First-principles data

rev-vdW-DF2 gives monoclinic SnGe3Te2Se2 (Pm) a volume of 27.1 Å³ per atom.

LDA gives 1T-hafnium diselenide a volume of 23.3 Å³ per atom.

SevenNet-l3i5 (machine-learned potential) gives tetragonal Fe4Co (I4/m) a volume of 11.7 Å³ per atom.

r²SCAN gives tetragonal BaPbHf2O6 (P4/mmm) a volume of 14.2 Å³ per atom.

GGA-PBE gives orthorhombic LiAuPdO2 (Imm2) a volume of 13.0 Å³ per atom.

LDA gives tetragonal PbSnSSe (P4/mmm) a volume of 25.2 Å³ per atom.

GGA-PBEsol predicts that rhombohedral HgGeO3 (R-3c) has a volume of 10.8 Å³ per atom.

GGA-PBEsol predicts that tetragonal BaPbHfSnO6 (P4mm) (superlattice with a 1 + 1 repeat) has a volume of 13.9 Å³ per atom.

MACE-MPA-0 (machine-learned potential) predicts that monoclinic RbNaH2O2 (Pm) has a volume of 17.5 Å³ per atom.

GGA-PBE predicts that monoclinic TaNb2C3 (Cm) has a volume of 11.6 Å³ per atom.

GGA-PBEsol gives trigonal MgZnSi2N4 (P3m1) (superlattice with a 2 + 2 repeat) a volume of 10.7 Å³ per atom.

PET-OMAD-S (machine-learned potential) gives monoclinic CdHgTe2 (P2) (superlattice with a 1 + 1 repeat) a volume of 30.0 Å³ per atom.

GGA-PBEsol gives Li3OCl (Pm-3m) a volume of 11.3 Å³ per atom.

GGA-PBEsol predicts that tetragonal YAuZn (I4mm) has a volume of 19.7 Å³ per atom.

PBE+D3(BJ) predicts that MoVS2TeSe (P3m1) (2 + 2 superlattice) has a volume of 19.0 Å³ per atom.

EAM (force field) gives orthorhombic Co3Pd (Imm2) a volume of 12.2 Å³ per atom.

GGA-PBEsol gives Ti2TaNbCu4 (P4/mmm) a volume of 14.3 Å³ per atom.

PET-OMAD-S (machine-learned potential) gives A15 Ta3Sn a volume of 18.1 Å³ per atom. In the lab, it shows a volume of 18.36 Å³/atom (diffraction).

PW91 predicts that trigonal NiCuAl (P3m1) has a volume of 12.5 Å³ per atom.

SevenNet-l3i5 (machine-learned potential) predicts that tetragonal NaLaSn2O6 (P4/mmm) has a volume of 13.6 Å³ per atom.

MACE-MPA-0 (machine-learned potential) predicts that trigonal Cu2AlInO4 (P3m1) (superlattice with a 2 + 2 repeat) has a volume of 12.6 Å³ per atom.

SevenNet-0 (machine-learned potential) gives hexagonal Cu6GaSn (P-6m2) (superlattice with a 1 + 1 repeat) a volume of 13.6 Å³ per atom.

LDA gives monoclinic InGaNAs (Pm) (superlattice with a 1 + 1 repeat) a volume of 18.6 Å³ per atom.

PBE+D3(BJ) gives MoWSSe3 (P3m1) (1 + 1 superlattice) a volume of 19.1 Å³ per atom.

GGA-PBEsol gives tetragonal HfVO4 (P-421m) (superlattice with a 2 + 2 repeat) a volume of 11.0 Å³ per atom.

GGA-PBEsol gives monoclinic RuRhCoNi (Pc) (superlattice with a 2 + 2 repeat) a volume of 12.1 Å³ per atom.

PET-OMAD-S (machine-learned potential) gives trigonal InAlN2 (P3m1) a volume of 12.9 Å³ per atom.

r²SCAN gives aluminum antimonide (AlSb) a volume of 29.5 Å³ per atom. In experiments on it, the volume is 28.86 Å³/atom (diffraction).

GGA-PBE predicts that cubic calcium hydride (CaH2) (Fm-3m) has a volume of 13.5 Å³ per atom. As measured, CaH2 (Pnma) has a volume of 12.23 Å³/atom (293 K, diffraction).

LDA gives trigonal HfTiNb2C2N2 (P3m1) (superlattice with a 2 + 2 repeat) a volume of 10.5 Å³ per atom.

PET-OMat-S (machine-learned potential) predicts that cubic ThBi3 (Pm-3m) has a volume of 30.8 Å³ per atom.

PET-OMAD-S (machine-learned potential) gives cinnabar-type cadmium telluride (P3221) a volume of 30.4 Å³ per atom. Measurements on CdTe (F-43m) find a volume of 34.01 Å³/atom (diffraction).